ZnCd$_2$Br$_6$ (P$\bar{3}$m1, #164)
functional: PBE+D3(BJ)
formation energy: -1.04 eV atom⁻¹

zinc-blende hafnium nitride
functional: PET-OMat-S (machine-learned potential)
E − E(P63/mmc): 239.9 meV per atom

1T-hafnium disulfide
functional: rSCAN
calculated energy gap: 1.15 eV
experimental value: band gap 1.96 eV

GeGa$_2$Te$_4$ (R$\bar{3}$m, #166)
functional: PBE
calculated energy gap: 0.00 eV

Pd$_3$PtTi$_4$Si$_8$ (Pm, #6)
functional: PBE
formation energy: -0.53 eV atom⁻¹

GaInTe$_2$ (P4/mmm, #123)
functional: PBE
average volume per atom: 28.7 A^3/atom

MnNaAs (P4/nmm, #129), -2.4% biaxial strain in the (110) plane
functional: MACE-MPA-0+D3(BJ) (machine-learned potential)
remark: doubtful: it relaxed to a cell whose proportions differ from the given one's by over 8%
strain energy per atom: 6.559 meV per atom
average in-plane normal stress (+ tensile, − compressive): -2.553 GPa

Nb$_2$TaCN$_2$ (P3m1, #156), +1.5% biaxial strain in the (0001) plane, other dimensions held
functional: PBE
calculated energy gap: 0.00 eV

Sr2ZrNbO6 (P4/mmm)
functional: r²SCAN
density of states within about 0.2 eV of the Fermi energy: 0.217 states/eV per atom

AlInO$_3$ (R3c, #161)
functional: PBE
static ε$_r$: 14.2

Al$_2$GaB$_3$N$_6$ (Cm, #8), +1.5% uniaxial strain along [010]
functional: PBE0@PBE
calculated energy gap: 3.78 eV

ScCuBr$_4$ (C2/m, #12)
functional: PBE+D3(BJ)
direction-averaged hole mass m$_h$ (harmonic mean): 1.394 m₀

Ga4AsSb3 (R3m), on the lattice of In4AsSb3
functional: PBEsol
remark: doubtful
density of states within about 0.2 eV of the Fermi energy: 0.077 states/eV per atom

Mo$_4$SSe$_6$Te (Pm, #6)
functional: LDA
calculated energy gap: 0.53 eV

zinc metasilicate (C2/m, #12), +3% uniaxial strain along [010]
functional: PBE
strain energy per atom: 7.083 meV per atom
uniaxial stress (+ tensile, − compressive): 7.492 GPa

AlGaLi$_2$O$_4$ (C2/m, #12), +3% biaxial strain in the (001) plane
functional: PBE
longest O bond length in the first coordination shell: 2.274 Å
out-of-plane strain ε$_⊥$ for the (001) orientation: -1.883 %

Pd$_4$Sr$_2$As$_2$SbP (P4mm, #99), +1.6% biaxial strain in the (100) plane
functional: PBE
density of states within about 0.2 eV of the Fermi energy: 0.451 states/eV per atom
strain energy per atom: 4.640 meV per atom
average in-plane normal stress (+ tensile, − compressive): 2.260 GPa

potassium hexachloroniobate(V) (F$\bar{4}$3m, #216), +2.4% biaxial strain in the (001) plane
functional: SevenNet-l3i5+D3(BJ) (machine-learned potential)
remark: without LO-TO splitting
highest phonon wavenumber at q = 0 (without LO–TO splitting): 359 cm^-1

MgGeN2 (R-3m), -1% biaxial strain in the (0001) plane
functional: PBEsol
calculated energy gap: 2.45 eV
experimental value: MgGeN2 (Pna21): band gap 4.28 eV (film, optical transmittance)

Ti$_2$SiGe (C2/m, #12), +2.4% biaxial strain in the (001) plane
functional: PET-MAD-S 1.6 (machine-learned potential)
remark: without LO-TO splitting
highest phonon wavenumber at q = 0 (without LO–TO splitting): 363 cm^-1

AlInAsSb (R3m, #160), at 0.5 GPa
functional: PBE
length of lattice vector a: 4.369 Å
c lattice constant: 21.30 Å
mass per unit volume: 4.789 g/cm³
average nearest-neighbor distance ⟨d$_{NN}$⟩: 2.574 Å
shortest bond length from Al to its first coordination sphere: 2.473 Å
longest Al bond length in the first coordination shell: 2.676 Å

InNaO (P4/mmm)
functional: LDA
density of states within about 0.2 eV of the Fermi energy: 0.219 states/eV per atom
average v$_F$: 5.179 10⁵ m/s

PbGeSi$_2$O$_8$ (P3m1, #156)
functional: HSE06@PBE
calculated energy gap: 3.22 eV

Sb$_4$Se$_3$Te$_3$, two-dimensional crystal, -3% biaxial strain in its plane
functional: rSCAN
ionisation energy: 4.94 eV